Simulation summary

With LDA, we obtain for a sheet of Janus PtSSe [P3m1] (1 layer) a calculated bandgap of 1.47 eV.

With PBE, we obtain for Al3Ga3As2P4 [Cm, No. 8] a calculated bandgap of 1.37 eV.

Calculations on the palladium diphosphide(001) surface [C2/c, No. 15] (5.0 Å film) with PBEsol yield a calculated bandgap of 0.00 eV. In experiments on bulk PdP2 (C2/c), the band gap is 0.65 eV.

Calculations on In6WO12 [R-3] with HSE06@PBE yield a calculated bandgap of 3.27 eV.

Calculations on the (010) surface of KLaC2O6 [Cm] (5.2 Å film) with PBE+D4 yield a calculated bandgap of 4.18 eV.

Calculations on a two-dimensional structure of SrSbSe3 [R-3, No. 148] (1 layer) with rev-vdW-DF2 yield a calculated bandgap of 1.38 eV.

Calculations on chalcopyrite magnesium germanium arsenide with HSE06 yield a calculated bandgap of 1.50 eV.

With PBEsol, we obtain for the ordered Sn0.5Ge0.5O2(010) surface [Cmmm, No. 65] (9.8 Å film) a calculated bandgap of 0.94 eV.

Calculations on ordered Mg0.25Zn0.75O [P3m1, No. 156] with HSE06@PBE yield a calculated bandgap of 2.99 eV. Experimentally, Mg0.25Zn0.75O (alloy, wurtzite, P63mc) has a band gap of 3.8 eV (film, 300 K, optical absorption).

With r2SCAN, we obtain for AlNbN2 [R-3m, No. 166] a calculated bandgap of 0.00 eV.

Calculations on the MoSi2-type Au2Al(001) surface (4.4 Å film) with LDA yield a calculated bandgap of 0.00 eV. In experiments on bulk Au2Al (phase not stated), the band gap is 0 eV (metallic, no gap).

Calculations on the cubic cadmium fluoride(111) surface (9.5 Å film) with revPBE+D3(BJ) yield a calculated bandgap of 3.21 eV. In experiments on bulk CdF2 (cubic fluorite, Fm-3m), the band gap is 8.0 eV.